Calculations on rhombohedral KMg2BO3Br2 in R32 with HSE06 yield a volume of 23 Å³ per atom.
Calculations on tetragonal BeZn3Te4 in I-42m with r2SCAN yield a volume of 27 Å³ per atom.
Calculations on orthorhombic BaAu2AlGe in F222 with PET-OMat-S (machine-learned potential) yield a volume of 24 Å³ per atom.
With HSE06, we obtain for La3Ni2 in Fmmm a volume of 26 Å³ per atom.
With SevenNet-l3i5+D3(BJ) (machine-learned potential), we obtain for ZnSiN2 in R3m (at 15 GPa) a volume of 10 Å³ per atom.
With LDA, we obtain for monoclinic ordered Sn0.25Si0.375Ge0.375 in Pm (uniaxially strained by -1% along [001]) a volume of 24 Å³ per atom.
Experimentally, ZrGa2 (Cmmm) has a volume of 17.69 Å³/atom (diffraction). With HSE06, we obtain for orthorhombic ZrGa2 in Cmcm a volume of 18 Å³ per atom.
Calculations on Ba3Sc4O9 in R-3 with MACE-MPA-0 (machine-learned potential) yield a volume of 15 Å³ per atom.
Calculations on cubic NbNiCo4 in F-43m with PET-OMat-S (machine-learned potential) yield a volume of 12 Å³ per atom.
Calculations on rhombohedral Ge3Si4C7 in R3m with vdW-DF3-opt2 yield a volume of 11 Å³ per atom.
With LDA, we obtain for orthorhombic InSe in Pnnm (remark: doubtful: it relaxed to a cell whose proportions differ from the given one's by over 8%) a volume of 25 Å³ per atom.
With PBEsol, we obtain for rhombohedral CdZn4S4Te in R3m a volume of 22 Å³ per atom.